{"compound": "Eu2FeH6", "space_group": "Fm-3m", "method": "PBEsol+U", "average volume per atom [Å3/atom]": 10.6}
{"compound": "rhombohedral YNi2In", "space_group": "R-3m", "method": "HSE06 hybrid DFT", "average volume per atom [Å3/atom]": 17.8}
{"compound": "monoclinic NaLiSrBr4", "space_group": "Cm", "method": "PET-OMAD-S (machine-learned potential)", "average volume per atom [Å3/atom]": 30.6}
{"compound": "monoclinic GeSiS2Se2", "space_group": "C2", "method": "r2SCAN meta-GGA", "average volume per atom [Å3/atom]": 25.3}
{"compound": "Cr3Al", "space_group": "Pm-3n", "method": "SCAN", "average volume per atom [Å3/atom]": 11.6}
{"compound": "Y2GaP", "space_group": "C2/m", "method": "PET-OMat-S (machine-learned potential)", "average volume per atom [Å3/atom]": 24.4}
{"compound": "ScCd3AlO6", "space_group": "R3m", "method": "HSE06 hybrid DFT", "average volume per atom [Å3/atom]": 13.3}
{"compound": "tetragonal Ba3SiO5 (tribarium silicate)", "space_group": "I4/mcm", "method": "mBEEF", "average volume per atom [Å3/atom]": 17.0, "observed": "volume 16.62 Å³/atom (diffraction)"}